First-principles data

compound; space group; case; expt.; method; remark; result
niobium diphosphide; C2/m, #12; +2% isotropic strain within the (001) plane; -; DFT-r2SCAN; -; "E(ε) − E(0) 11.71 meV per atom; mean in-plane stress (negative in compression) 5.471 GPa"
Cu2ZrS3; P21/m; -; -; r2SCAN+D3(BJ); -; formation energy from the elements -1.0 eV atom⁻¹
AgHBr2; I4/mcm, #140; -; -; WC; doubtful; harmonic average of the effective mass of holes over crystal directions 1.341 m0
lithium tetrachlorogallate; I-4, #82; -; -; SevenNet-l3i5 (machine-learned potential); -; atomic volume 31 Å³ per atom
Pb5CdSe3S3; P4/mmm, #123; -; -; DFT (LDA); -; bulk modulus 62 GPa
Nb2SSeTe2; P3m1; P3m1 order with 10% unlike pairs; -; r2SCAN+rVV10; -; "electronic density of states near the Fermi level (within about 0.4 eV) 0.678 states/eV per atom; energy difference ΔE with respect to the P3m1 arrangement having 0% dissimilar-atom pairs -3.526 meV per atom"
CsGdS2; R-3m, #166; -; volume = 29.41 Å³/atom (293 K, diffraction); PET-OMat-S (machine-learned potential); -; atomic volume 30 Å³ per atom
Hg2BiSbO6; R-3, #148; -; -; PET-OMat-S (machine-learned potential); -; atomic volume 15 Å³ per atom